First-principles data

Within PET-MAD-S 1.6+D3(BJ) (machine-learned potential), BaLiAgGeSe₄ [I4̄, tetragonal] (+2% [001] uniaxial strain) is found to have a volume of 25.9 Å3/atom.

Within PET-OMAD-S (machine-learned potential), Ga₂PAs [Pmn2₁, orthorhombic] is found to have a volume of 21.3 Å3/atom.

AgCu₂Sn [Pmm2, orthorhombic] was studied in PBEsol, where its volume equals 15.4 Å3/atom.

CoMoSi₄ [Cmmm, orthorhombic] was studied in PET-OMat-S (machine-learned potential), where its volume equals 13.1 Å3/atom.

Within PBE, Ga₂NAs [P3m1, trigonal] (-1% [112̄0] uniaxial strain) is found to have a volume of 17.3 Å3/atom.

Measurements on Zr2Au (I4/mmm) find a volume of 20.52 Å³/atom (diffraction). Within r2SCAN, Zr₂Au [I4/mmm, tetragonal] is found to have a volume of 21.1 Å3/atom.

Co₆Cu [P3̄m1, trigonal] was studied in PBEsol, where its volume equals 10.5 Å3/atom.

As measured, unstrained Fe (Im-3m) has a volume of 11.64 Å³/atom (10 K, diffraction). hcp Fe (+1.5% [112̄0] uniaxial strain) was studied in PET-OMAD-S (machine-learned potential), where its volume equals 9.9 Å3/atom.

Within PBE, KInOS [Pmm2, orthorhombic] is found to have a volume of 24.7 Å3/atom.

When TiO2 (I41/amd) is measured, the volume is 11.17 Å³/atom (diffraction). anatase (TiO₂) was studied in GFN1-xTB (tight binding), where its volume equals 10.2 Å3/atom.

Within PET-OMAD-S (machine-learned potential), Hf₃TaTi₂N₆ [C2/m, monoclinic] is found to have a volume of 10.6 Å3/atom.

Cu₂InAlSe₄ [P3̄m1, trigonal] was studied in PBEsol+D3, where its volume equals 23.2 Å3/atom.